First-principles data

Cs₃ScNb₂O₈ in P-3m1 by r2SCAN -> theoretical density 4.62 g/cc, signed distance to the hull of all other phases (positive above) 27 meV/atom, crystal binding energy relative to isolated atoms 5.78 eV/atom
PbSe(100) on top of LaP(100), coincidence cell 2 by r2SCAN+rVV10 with HSE06 band edges -> valence-band edge of PbSe above that of LaP -0.0777 eV, conduction-band edge of PbSe above that of LaP 0.159 eV
Fm-3m MgO(100) on I-42d CdGeAs2(100) by r2SCAN+rVV10 -> work per unit area to separate the interface into two free surfaces 0.603 J m⁻², shortest film–substrate distance 1.93 angstrom, dipole-induced potential shift at the interface -1.54 eV
Sb₂O₃ in R-3c by G0W0 with spin-orbit coupling -> theoretical energy band gap 4.31 eV [measured: Sb2O3 (Fd-3m): optical gap 4.0 eV (roughly, for indirect transitions, at an unstated temperature, by optical measurements)]
In₃ZrSn₃O₁₂ in R3 by r2SCAN -> lattice mismatch strain with SrTiO₃(111) for the best simple match that retains symmetry 0.3 %
P4mm BaTiO3(110) on Amm2 KNbO3(010), fit 2 by r2SCAN+rVV10 with HSE06 band edges -> valence-band edge of BaTiO₃ above that of KNbO₃ 0.392 eV, conduction-band edge of BaTiO₃ above that of KNbO₃ 0.386 eV
RbCl(110)/IrP₃(110) interface by r2SCAN+rVV10 -> work per unit area to separate the interface into two free surfaces 0.744 J m⁻², shortest film–substrate distance 2.39 angstrom, dipole-induced potential shift at the interface -1.79 eV
ThP(100)/Si(100) by r2SCAN+rVV10 with HSE06 band edges (remark: this method failed a lab check: a barrier's change between two metals on one substrate) -> Ec − EF at the interface 0.476 eV, EF − Ev at the interface 0.639 eV
P-62m TaN(10-11) on P63mc GaN(11-20) by r2SCAN+rVV10 with HSE06 band edges (remark: this method failed a lab check: a barrier's change between two metals on one substrate) -> Ec − EF at the interface 0.826 eV, EF − Ev at the interface 2.37 eV [measured: TaN on GaN: Schottky barrier for electrons 0.7 eV (approximate value)]
InP(110)/CdSnP₂(110) interface by r2SCAN+rVV10 -> work per unit area to separate the interface into two free surfaces 1.64 J m⁻², shortest film–substrate distance 2.52 angstrom, dipole-induced potential shift at the interface -0.0417 eV
P63/mcm Hf5Si3(10-10) on R-3 ZnSnF6(01-12) by r2SCAN+rVV10 with HSE06 band edges (remark: this method failed a lab check: a barrier's change between two metals on one substrate) -> Ec − EF at the interface 0.721 eV, EF − Ev at the interface 5.60 eV
P4/nmm BiOI(001) on P-421m BaTe3(001) by r2SCAN+rVV10 with HSE06 band edges -> valence-band edge of BiOI above that of BaTe₃ -0.754 eV, conduction-band edge of BiOI above that of BaTe₃ -0.126 eV
NaF(100)/4H SiC(10-10) interface by r2SCAN+rVV10 -> work per unit area to separate the interface into two free surfaces 0.945 J m⁻², shortest film–substrate distance 1.74 angstrom, dipole-induced potential shift at the interface -2.16 eV
Bi₂Te₃(0001)/Ag₅SbS₄(110) interface, coincidence cell 2 by r2SCAN+rVV10 -> work per unit area to separate the interface into two free surfaces 0.264 J m⁻², shortest film–substrate distance 2.96 angstrom, dipole-induced potential shift at the interface -0.215 eV
InAs/InAlSb (25% In) interface grown on AlAs₀.₂₅Sb₀.₇₅(001) by HSE06 + SOC -> conduction-band edge of In₀.₂₅Al₀.₇₅Sb above that of InAs 1.29 eV, valence-band edge of InAs above that of In₀.₂₅Al₀.₇₅Sb -0.443 eV, theoretical energy gap of InAs 0.307 eV, theoretical energy gap of In₀.₂₅Al₀.₇₅Sb 1.15 eV
AuZn(100)/ZnO(10-10) by r2SCAN+rVV10 with HSE06 band edges (remark: this method failed a lab check: a barrier's change between two metals on one substrate) -> Ec − EF at the interface 0.107 eV, EF − Ev at the interface 2.41 eV
body-centered cubic W(110)/rhombohedral LaAlO₃(10-14) interface by r2SCAN+rVV10 (remark: this method failed a lab check: work of separation) -> work per unit area to separate the interface into two free surfaces 1.85 J m⁻²
LiCuMg₃S₄ in R3m by r2SCAN -> theoretical density 3.04 g/cc, signed distance to the hull of all other phases (positive above) 26 meV/atom, crystal binding energy relative to isolated atoms 3.87 eV/atom
P-31m Ta2N(10-10) on 4H SiC(11-20) by r2SCAN+rVV10 -> shortest film–substrate distance 1.90 angstrom, dipole-induced potential shift at the interface -0.731 eV
ScAl₃N₄(010) [wurtzite (11-20)] on top of ZnO(11-20) by r2SCAN+rVV10 with HSE06 band edges -> valence-band edge of ScAl₃N₄ above that of ZnO 0.278 eV, conduction-band edge of ScAl₃N₄ above that of ZnO 2.80 eV
MgF₂(100) on top of ZnSe(100) by r2SCAN+rVV10 with HSE06 band edges -> valence-band edge of MgF₂ above that of ZnSe -6.20 eV, conduction-band edge of MgF₂ above that of ZnSe 1.09 eV
InGaSb₂(100) [zincblende (110)] on top of CaF₂(110) by r2SCAN+rVV10 with HSE06 band edges -> valence-band edge of InGaSb₂ above that of CaF₂ 6.08 eV
Fm-3m RbF(100) on P21/c Ba2Bi2O5(100) by r2SCAN+rVV10 -> work per unit area to separate the interface into two free surfaces 0.200 J m⁻², shortest film–substrate distance 2.57 angstrom, dipole-induced potential shift at the interface -1.22 eV
PdIn on ZnS(110) by r2SCAN -> interfacial energy per unit area (γ_int) 0.871 J m⁻²